First-principles data

Q: What does HSE12s give for a thin (100)-oriented layer of AgIn (film thickness ~13 Å, plane indexed on the ordered lattice, Al replacing the outermost In atoms)?
A: The calculated band gap E_g is 0.00 eV.

Task: estimate the rVV10 result for Bi3Te2Se2 in #12.
Answer: calculated band gap E_g 0.00 eV

Task: estimate the HISS+SOC result for a (100) slab of strontium arsenide in #71 (9.1 Å thick film) (remark: doubtful: so small a gap may close between the k-points).
Answer: calculated band gap E_g 0.07 eV

Q: What does HSE06 hybrid DFT give for Cd5S3Se2 in Immm?
A: The calculated band gap E_g is 0.65 eV.

Task: estimate the HSEsol+SOC result for a (100) slab of MgAuCu2 in #139 (7.7 Å thick film).
Answer: calculated band gap E_g 0.00 eV

Task: estimate the HSE06 hybrid DFT result for a (11-20) slab of Ag3Cu2Al3 in #160 (7.1 Å thick film).
Answer: calculated band gap E_g 0.00 eV

Q: What does HSE12s give for a (110) slab of IrBiP in #14 (8.6 Å thick film)?
A: The calculated band gap E_g is 0.00 eV.

Q: What does r2SCAN+rVV10 give for a (110) slab of MgRuCoSi in #216 (12.3 Å thick film)?
A: The calculated band gap E_g is 0.00 eV.

Task: estimate the HSE06 hybrid DFT result for a thin (110)-oriented layer of magnesium acetylide (thickness ~14 Å, Si replacing the outermost C atoms).
Answer: calculated band gap E_g 2.46 eV

Q: What does DFT (PBEsol) give for Cd2ZnSe3 in #36?
A: The calculated band gap E_g is 0.67 eV.
In the lab, Cd2ZnSe3 (alloy, P63mc) shows a band gap of 1.99 eV (295 K, photoluminescence).

Q: What does DFT (PBEsol) give for a (110) slab of TiSnS3Se in #44 (5.0 Å thick film)?
A: The calculated band gap E_g is 0.00 eV.

Q: What does r2SCAN meta-GGA give for the (110) surface of MgHfPt2Sb2 in I-42d (11.1 Å film)?
A: The calculated band gap E_g is 0.00 eV.

Q: What does r2SCAN meta-GGA give for a thin (110)-oriented layer of Mg3RhCu2 (thickness ~9 Å, Zn replacing the outermost Mg atoms)?
A: The calculated band gap E_g is 0.00 eV.

Q: What does rev-vdW-DF2 give for a sheet of SiAsS in P-1 (4 layers)?
A: The calculated band gap E_g is 1.42 eV.

Q: What does HSE06 hybrid DFT give for Fe2S3N in #6 (remark: doubtful)?
A: The calculated band gap E_g is 0.70 eV.

Task: estimate the HISS result for Ta5WMo4 in #123.
Answer: calculated band gap E_g 0.00 eV